{"compound": "PbSrTe₂(001) slab", "space_group": "P4/mmm, #123", "method": "r2SCAN+rVV10", "γ_surf [J m⁻²]": 0.4}
{"compound": "In8As6Te3", "space_group": "Cm", "method": "r2SCAN+rVV10", "shear modulus G [GPa]": 23, "elastic modulus [GPa]": 60}
{"compound": "YZr4Ru3Bi", "space_group": "P4/nmm", "method": "a learned potential, on a structure that the potential relaxed and DFT didn't", "MLIP-relaxed volume (no DFT relaxation) [Å^3/atom]": 20.45, "MLIP formation energy (MLIP-relaxed structure, no DFT relaxation) [eV/atom]": -0.657, "ΔE_MLIP vs. competing phases (MLIP-relaxed, not DFT-relaxed) [meV/atom]": 53}
{"compound": "Ge₇Se₁₂F₄", "space_group": "P4̄, #81", "method": "r2SCAN+rVV10", "compression modulus [GPa]": 18}
{"compound": "OsAs₄", "space_group": "P2₁/c, #14", "method": "G0W0 with spin-orbit coupling", "calculated E_gap [eV]": 0.4}
{"compound": "Al₂Zn₂Se₅", "space_group": "P2₁, #4", "method": "DFT-r2SCAN", "formation energy from the elements [eV/atom]": -0.9}
{"compound": "Cs2C14Te3", "space_group": "P1", "method": "DFT-r2SCAN", "magnetization M [Bohr magnetons per atom]": 0.0}
{"compound": "CsCl-type RuSi(100) slab", "space_group": "Pm3̄m, #221", "method": "DFT-r2SCAN", "WF [eV]": 4.7}
{"compound": "Hf₄Te₅", "space_group": "P6₃/mmc, #194", "method": "r2SCAN+D3", "atomic volume [Å^3/atom]": 25}
{"compound": "ordered In₀.₅Ga₀.₅As(130) slab", "space_group": "Pmc2₁, #26", "method": "r2SCAN+rVV10", "γ_surf [J m⁻²]": 0.7}
{"compound": "V₂SiO₄", "space_group": "Pmma, #51", "method": "DFT-r2SCAN", "atomic volume [Å^3/atom]": 10}
{"compound": "GeOsS", "space_group": "Pmn2₁, #31", "method": "r2SCAN+rVV10", "compression modulus [GPa]": 175}
{"compound": "YN", "space_group": "F-43m", "method": "DFT-r2SCAN", "formation energy from the elements [eV/atom]": -1.7, "measured": "YN (fcc, Fm-3m): formation enthalpy -71.5 kcal/mol (298 K)"}
{"compound": "InIrP₆", "space_group": "Pn3̄, #201", "method": "DFT-r2SCAN", "formation energy from the elements [eV/atom]": -0.3}
{"compound": "CsAsS₃", "space_group": "Cmce, #64", "method": "DFT-HSE06", "calculated E_gap [eV]": 2.3}
{"compound": "ordered W₀.₈Mo₀.₂(118) slab", "space_group": "I4/mmm, #139", "method": "DFT-r2SCAN", "γ_surf [J m⁻²]": 3.7}
{"compound": "D0a Ni₃Nb", "method": "DFT-r2SCAN", "atomic volume [Å^3/atom]": 12, "measured": "volume 12.32 Å³/atom (diffraction)"}
{"compound": "Al₃GaSb₂As₂", "space_group": "C2, #5", "system": "H interstitial", "method": "the study of a defect (r2SCAN+rVV10, against HSE06's band edges)", "ΔHf of the defect at EF = E_VBM + Eg/2 in its most favorable growth limit [eV]": 1.48}
{"compound": "Cd₃Cs₂S₅", "space_group": "C2, #5", "method": "r2SCANh", "calculated minimum direct band gap [eV]": 2.75, "mass density [g/cc]": 4.16, "energy relative to competing phases [meV/atom]": 75}
{"compound": "TiHf₅C₆(011̄4) slab", "space_group": "P3̄m1, #164", "method": "DFT-r2SCAN", "remark": "on (01−14), N next to Hf, H to C and Hf", "activation barrier Ea for NH₃(ads) dissociation calculated with the r2SCAN functional [eV]": 0.91, "r²SCAN transition state energy for dissociative chemisorption of NH₃ [eV]": -0.04}
{"compound": "La₃Ba₂AsSe₂S₂", "space_group": "I4/mmm, #139", "method": "DFT-PBEsol", "shear modulus G [GPa]": 34, "elastic modulus [GPa]": 85}
{"compound": "Na₂Si₂O₅", "space_group": "Pccn, #56", "method": "DFT-HSE06", "calculated E_gap [eV]": 6.3}
{"compound": "Ti3W3Be4Si2", "space_group": "Amm2", "system": "(311) surface", "method": "DFT-r2SCAN", "γ_surf [J m⁻²]": 2.8}
{"compound": "MoTaCsSe₂S₂", "space_group": "Pmm2, #25", "method": "r2SCAN+rVV10", "calculated E_gap [eV]": 0.9}